Formula & Space group & Case & observed & Theory & Remark & Result \\
\hline
La3Ti2N3O4 & I-4m2 & -4.5% biaxial strain in the (001) plane & - & PBE0 & - & calculated band gap 3.1 eV \\
CN$_2$Nb$_2$W & #187 & - & - & DFT (PBEsol) & - & formation energy -0.8 eV per atom \\
Br$_4$CuIn & #12 & under 0.5 GPa pressure & - & PBE+D3(BJ) & - & volume 26 Å³ per atom \\
AlIn$_2$N$_3$ & #186 & - & - & DFT (PBEsol) & - & elastic constant C33 293.7 GPa; elastic constant C44 54.43 GPa \\
CoMnNi$_2$ & #47 & -3.6% uniaxial strain parallel to [100] & - & PET-OMat-S (machine-learned potential) & - & energy relative to the unstrained cell 7.365 meV/atom; uniaxial stress, positive in tension -5.417 GPa \\
MoO$_3$ & - & sheet & - & DFT (PBE) & - & electron affinity 6.6 eV \\
HfO$_4$Si & #216 & - & HfO4Si (I41/amd): volume 10.73 Å³/atom (diffraction) & RPBE & - & volume 24 Å³ per atom \\
Mn$_2$PdZn & #123 & (001) biaxial strain, ε = -1.2% & - & DFT (PBE) & not the ground state & magnetic moment 1.9 μB per atom \\
Cd$_3$PbSe$_4$ & #160 & - & - & DFT-LDA & - & calculated band gap 0.8 eV \\
Ti3Ta3Al2C4 & P-3m1 & - & - & PW91 & doubtful: it includes the strain energy of another functional's geometry & formation energy -0.8 eV per atom \\
HfZr3S8 & I-42m & at 1.5 GPa & - & GFN1-xTB (tight binding) & - & calculated smallest direct gap 0.640 eV \\
CoF$_3$ & #167 & - & ordered moment 4.4 μB (rhombohedral VF3 type, for Co, neutron diffraction) & r2SCAN meta-GGA & - & density of states within about 0.4 eV of the Fermi level 0.686 states/eV per atom; spin polarisation near the Fermi level -94.56 %; largest spin moment on one atom 3.258 μB \\
α-F$_2$HK & #140 & -0.75% uniaxial strain parallel to [100] & - & DFT (PBE) & - & static dielectric constant 6 \\
LiNaNb$_2$S$_6$ & #146 & - & - & HSE03 & - & calculated band gap 1.3 eV \\
AuIn$_2$ & #225 & - & volume 22.91 Å³/atom (diffraction) & DFT (PBEsol) & - & volume 23 Å³ per atom \\
C$_4$NbTi$_3$ & #166 & (0001) biaxial strain, ε = +1% & - & DFT (PBE) & - & density of states within about 0.2 eV of the Fermi level 0.243 states/eV per atom \\
Au$_2$KO$_4$Rb & #38 & (001) biaxial strain, ε = -2% & - & DFT (PBEsol) & doubtful & lattice constant a 5.948 Å; lattice constant b 4.419 Å; mean distance to the nearest neighbour 2.195 Å \\
Al$_4$GaN$_5$ & #160 & - & - & DFT (PBEsol) & - & volume 11 Å³ per atom \\
rocksalt CHf & #225 & (001) biaxial strain, ε = -2% & - & DFT (PBEsol) & - & volume 12 Å³ per atom \\
NiAl2 & I4/mmm & -1% biaxial strain in the (001) plane & - & DFT (PBEsol) & - & lowest optical phonon at the zone centre (negative if imaginary) 201.7 cm⁻¹ \\
Ba$_2$Cl$_2$CsP & #187 & - & - & PBEsol+D3(BJ) & - & volume 34 Å³ per atom \\
BiSSbTe$_2$ & - & sheet & - & DFT (PBE) & - & electron affinity 4.4 eV \\
BiNaTe$_2$ & #123 & - & - & MACE-MPA-0 (machine-learned potential) & - & formation energy -0.5 eV per atom \\
HfO$_5$W & #7 & - & - & SCAN & - & calculated band gap 1.2 eV \\